Computed values

DFT (r2SCAN) run on In₅AlP₅Sb (Pmm2), +2% [100] uniaxial strain finished: electron band mass = 0.08 m_0
DFT (r2SCAN) run on NiGeO₃ (R32) finished: C44 = 106.8 GPa, largest on-site spin moment = 1.666 Bohr magnetons, Poisson's ratio (Voigt–Reuss–Hill average) = 0.289, polycrystalline longitudinal elastic wave velocity v_l = 7.726 km/s, transverse elastic wave velocity in the polycrystal = 4.207 km/s, Debye temperature from elastic constants = 659.7 K
PET-OMAD-S (machine-learned potential) run on Au₃PSe₄ (Pmn2₁) finished: lowest optical phonon frequency at Γ (imaginary shown as negative) = 17.39 cm⁻¹
PBEsol+DMFT run on TiPt₂Al₅ (I4/mmm), -1.2% [100] uniaxial strain finished: long-time d-shell moment in the paramagnet (maximum over sites) = 0.116 Bohr magnetons, maximum equal-time d-shell moment = 1.636 Bohr magnetons, QP mass enhancement = 1.075
optB86b-vdW run on tetragonal PbO, [100]–[001] shear strain: +2.25% finished: m_h* (harmonic average over directions) = 2.855 m_0, strain energy = 0.623 meV/atom, shear stress component = 0.443 GPa
hybrid DFT (HSE06) run on Be₃ZnTe₃S (Ima2) finished: calculated electronic band gap = 2.38 eV
PBEsol+U run on Cs₂CeCl₆ (Fm-3m) finished: Voigt–Reuss–Hill shear modulus = 5.03 GPa, VRH Young's modulus = 12.98 GPa, C44 = 6.07 GPa, Poisson's ratio (Voigt–Reuss–Hill average) = 0.290, polycrystalline longitudinal elastic wave velocity v_l = 2.201 km/s
DFT-PBEsol run on Pt₆AgAu (P4/mmm), biaxially strained by +3% in the (001) plane, cell otherwise fixed (remark: doubtful) finished: strain energy = 40.20 meV/atom
DFT-PBEsol run on VS (P63mc), spins up-down-up-down finished: N(E) within ~0.4 eV of E_F = 0.900 states/eV per atom, largest on-site spin moment = 1.912 Bohr magnetons, energy relative to the ferromagnetically initialized solution = -21.51 meV per V atom
rVV10 run on C₅H₉NO₃S (P1) finished: E_f = -0.49 eV per atom
PET-MAD-S 1.6 (machine-learned potential) run on ordered HgSe₀.₈Te₀.₂ (R3m), (0001) biaxial strain, ε = -3% finished: volume per atom = 29.9 Å³/atom
HSE06+D3(BJ) run on Hf₂NbSe₆ (C2/m) finished: N(E) within ~0.2 eV of E_F = 0.239 states/eV per atom
GW (G0W0@PBEsol) run on fluorite-type PbO₂, pressurized to 1.5 GPa finished: N(E) within ~0.2 eV of E_F = 0.279 states/eV per atom, avg. Fermi velocity v_F = 2.206 10⁵ m/s
DFT-PBEsol run on CaPdSn₂ (Pnma) (remark: doubtful) finished: N(E) within ~0.4 eV of E_F = 0.400 states/eV per atom
TASK run on LiTiRhGe (F-43m), cell parameters taken from LiHfRhGe finished: electron band mass = 0.72 m_0
DFT (r2SCAN) run on RbCuGe₂ (P4₂/mmc) (remark: doubtful: it relaxed to a cell whose proportions differ from the given one's by over 8%) finished: m_h* (harmonic average over directions) = 0.378 m_0
DFT (r2SCAN) run on Nb₈Mo₆FeNi (Fmmm), pressurized to 6 GPa finished: N(E) within ~0.4 eV of E_F = 0.724 states/eV per atom
DFT-PBEsol run on Nb₂Fe₃Mo (R-3m) finished: E_f = -0.11 eV per atom
PET-OMAD-S (machine-learned potential) run on TiCuPd (P6/mmm) finished: C44 = 13.13 GPa, Poisson's ratio (Voigt–Reuss–Hill average) = 0.402, polycrystalline longitudinal elastic wave velocity v_l = 4.807 km/s, transverse elastic wave velocity in the polycrystal = 1.943 km/s, Debye temperature from elastic constants = 271.4 K
HSE12s run on Hg7Cu (Fmmm) finished: calculated electronic band gap = 0.00 eV
rev-vdW-DF2 run on UCu₂Sn₂ (P4/nmm) finished: calculated electronic band gap = 0.00 eV
DFT-PBEsol run on Cu₂CdSiSe₂Te₂ (Fmm2), (100) biaxial strain, ε = -1.5% finished: strain energy = 3.938 meV/atom, average of the two in-plane principal stresses (tension taken as positive) = -1.565 GPa
PET-OMat-S (machine-learned potential) run on HfMoSiC3 (P3m1) finished: Voigt–Reuss–Hill shear modulus = 55.14 GPa, VRH Young's modulus = 149.9 GPa, C11 = 276.5 GPa, C12 = 164.9 GPa, C13 = 126.1 GPa, C33 = 233.7 GPa
hybrid DFT (HSE06) run on Nb finished: volume per atom = 17.9 Å³/atom [experiment: volume = 17.98 Å³/atom (diffraction)]